Simulation summary

Task: estimate the r2SCAN meta-GGA result for a (110) film of KHg2 (about 11 Å thick, with Zn for the outermost Hg).
Answer: work function 2.8 eV

Q: What does DFT (PBEsol) give for a C3NbTa2(001) slab in No. 71 (film thickness 14.3 Å)?
A: The work function is 4.3 eV.

Q: What does DFT (PBEsol) give for a CdHf4Pd(100) slab in No. 12 (film thickness 11.8 Å)?
A: The work function is 3.4 eV.

Q: What does DFT (PBE) give for the I(Se) defect (next to 1 Bi and 2 Sb) in a sheet of BiSbSe2Te (1 of 8 replaced) (remark: doubtful)?
A: The work function is 4.5 eV.

Q: What does DFT (PBE) give for the N(C) defect in a sheet of BrCY (25% N doping) (remark: doubtful)?
A: The work function is 4.4 eV.

Experimentally, ZrN (Fm-3m) has a work function of 3.9 eV.
Q: What does DFT (PBEsol) give for a rock-salt zirconium nitride(001) slab in No. 225 (film thickness 4.6 Å)?
A: The work function is 2.7 eV.

Q: What does PBE+D3(BJ) give for a nanosheet of MoSeTe in No. 31 (layer count 1)?
A: The work function is 4.3 eV.

Q: What does DFT (PBE) give for an anti-CdI2-type dititanium oxide(10-10) slab (film thickness 12.9 Å)?
A: The work function is 3.6 eV.

Q: What does PW91 give for the (001) surface of TiNiSi2 in Pmmn (9.7 Å film)?
A: The work function is 3.6 eV.

Task: estimate the DFT-LDA result for the (110) surface of Heusler LiPd2Ga in Fm-3m (6.3 Å film).
Answer: work function 4.2 eV

Q: What does AM05 give for a thin film exposing the (111) face of FeNi3 (film thickness ~8 Å)?
A: The work function is 4.8 eV.

Q: What does DFT-LDA give for a PPd3(010) slab in No. 62 (film thickness 11.1 Å)?
A: The work function is 4.6 eV.

Experiment gives the (110) surface of W (Im-3m) a work function of 5.25 eV (bcc, (110) face, thermionic emission).
Q: What does LDA+SOC give for a bcc tungsten(110) slab (film thickness 4.5 Å)?
A: The work function is 4.9 eV.

Task: estimate the DFT (PBEsol) result for a FeNi(001) slab in No. 12 (film thickness 4.3 Å).
Answer: work function 4.3 eV

Task: estimate the DFT-LDA result for a C3Ta2Zr(11-20) slab in No. 164 (film thickness 9.6 Å).
Answer: work function 4.0 eV

Task: estimate the PBE+D3(BJ) result for a nanosheet of lanthanum diiodide in No. 139 (3-layer).
Answer: work function 3.8 eV